Computed values

Mg2CdZnSe4 [P3m1] was studied in PET-OMat-S (machine-learned potential), where its atomic volume equals 26.9 Å³ per atom.

Within r2SCAN, BaPbSe2 [R-3m, No. 166] is found to have an atomic volume of 33.0 Å³ per atom.

TlIn4I5 [Immm] was studied in PBEsol, where its atomic volume equals 39.7 Å³ per atom.

Within vdW-DF3-opt2, RbKCl2 [R-3m] is found to have an atomic volume of 32.4 Å³ per atom.

PtPdIn [C2/m] was studied in PBEsol, where its atomic volume equals 16.3 Å³ per atom.

Ga3Al2P2Sb3 [R3m, No. 160] was studied in r2SCAN, where its atomic volume equals 25.3 Å³ per atom.

Within AM05, Li3NbO4 [I-42m, No. 121] is found to have an atomic volume of 11.6 Å³ per atom. As measured, Li3NbO4 (C2/m) has a volume of 9.39 Å³/atom (20 K, diffraction).

Within LAK, SrBeSbH [P3m1, No. 156] is found to have an atomic volume of 19.8 Å³ per atom.

TiSi [Cmcm] was studied in OFR2, where its atomic volume equals 14.6 Å³ per atom.

Within PBEsol, SrHgIn2Ge [I4mm] is found to have an atomic volume of 26.0 Å³ per atom.

SrMgPt2Si2 [P-3m1, No. 164] was studied in vdW-DF-cx, where its atomic volume equals 19.2 Å³ per atom.

Within MACE-MPA-0 (machine-learned potential), Sc4Au3Tl [R-3m] (at 3 GPa) is found to have an atomic volume of 20.1 Å³ per atom.

Ba2STe [P4/mmm, No. 123] was studied in SG4, where its atomic volume equals 37.1 Å³ per atom.

Within rVV10, Sb2S2Se [R-3m] (at 3 GPa) is found to have an atomic volume of 24.6 Å³ per atom.

Sr4Te3 [R-3m] (at 2 GPa) was studied in PET-OMat-S+D3(BJ) (machine-learned potential), where its atomic volume equals 37.1 Å³ per atom.

Within PBEsol, MgHg2ZnTe4 [I-42m, No. 121] is found to have an atomic volume of 32.4 Å³ per atom.